Calculated properties

Compound	Symmetry	experiment	Method	Remark	Result
cubic Mn-Ru-Al compound MnRuAl₂	Fm-3m	-	DFT-r2SCAN	the magnetic order is undecided	largest atomic magnetic moment 3.40 μ_B; μ_0M_s 0.72 T; modulus of the electron spin polarization P(EF) 18 %; energy of the lowest non-ferromagnetic order relative to the ferromagnetic state 3 meV per magnetic atom
orthorhombic iron platinum tantalum oxide FePt₂TaO₈	Immm	-	r2SCAN+U	-	largest atomic magnetic moment 3.98 μ_B; μ_0M_s 0.00 T; energy of the lowest non-ferromagnetic order relative to the ferromagnetic state -15 meV per magnetic atom
cubic silver manganese oxide Ag₄Mn₃O₈	P4₁32	-	DFT-r2SCAN	-	largest atomic magnetic moment 2.59 μ_B; μ_0M_s 0.57 T; energy of the lowest non-ferromagnetic order relative to the ferromagnetic state 4 meV per magnetic atom
rhombohedral titanium monoselenide (TiSe)	R-3m	-	DFT-r2SCAN	-	largest atomic magnetic moment 0.99 μ_B; μ_0M_s 0.00 T; modulus of the electron spin polarization P(EF) 0.00 %; energy of the lowest non-ferromagnetic order relative to the ferromagnetic state -40 meV per magnetic atom
cubic Mn-Ru-Sn compound MnRuSn	F-43m	-	DFT-r2SCAN	-	largest atomic magnetic moment 3.86 μ_B; μ_0M_s 0.00 T; modulus of the electron spin polarization P(EF) 0.00 %; energy of the lowest non-ferromagnetic order relative to the ferromagnetic state -184 meV per magnetic atom
rhombohedral Zn₃Mn₄GeN₈	R3m	-	DFT-r2SCAN	the magnetic order is undecided	largest atomic magnetic moment 2.98 μ_B; μ_0M_s 0.14 T; modulus of the electron spin polarization P(EF) 29 %
FeCrO2(OH)2	R3m	-	r2SCAN+rVV10	-	largest atomic magnetic moment 3.84 μ_B; μ_0M_s 0.00 T; energy of the lowest non-ferromagnetic order relative to the ferromagnetic state -36 meV per magnetic atom
MgMnO3	R-3	ordered moment 2.527 μB (for Mn, 3 K, powder neutron diffraction)	r2SCAN+U	-	largest atomic magnetic moment 2.64 μ_B; μ_0M_s 0.72 T; energy of the lowest non-ferromagnetic order relative to the ferromagnetic state 2 meV per magnetic atom
triclinic tin vanadium oxide SnV₃O₈	P1	-	r2SCAN+U	-	largest atomic magnetic moment 0.85 μ_B; μ_0M_s 0.28 T; energy of the lowest non-ferromagnetic order relative to the ferromagnetic state 5 meV per magnetic atom
tetragonal cesium nickel oxide CsNiO₂	I-42d	-	r2SCAN+U	-	largest atomic magnetic moment 1.79 μ_B; μ_0M_s 0.00 T; energy of the lowest non-ferromagnetic order relative to the ferromagnetic state -279 meV per magnetic atom
tetragonal Sc-Fe-Pt compound ScFePt₂	P4/mmm	-	DFT-r2SCAN	-	largest atomic magnetic moment 3.05 μ_B; μ_0M_s 0.00 T; modulus of the electron spin polarization P(EF) 0.00 %; energy of the lowest non-ferromagnetic order relative to the ferromagnetic state -28 meV per magnetic atom
LiNi3O4	Pm-3m	-	r2SCAN+U	the magnetic order is undecided	largest atomic magnetic moment 1.59 μ_B; μ_0M_s 0.28 T; modulus of the electron spin polarization P(EF) 33 %; energy of the lowest non-ferromagnetic order relative to the ferromagnetic state -1 meV per magnetic atom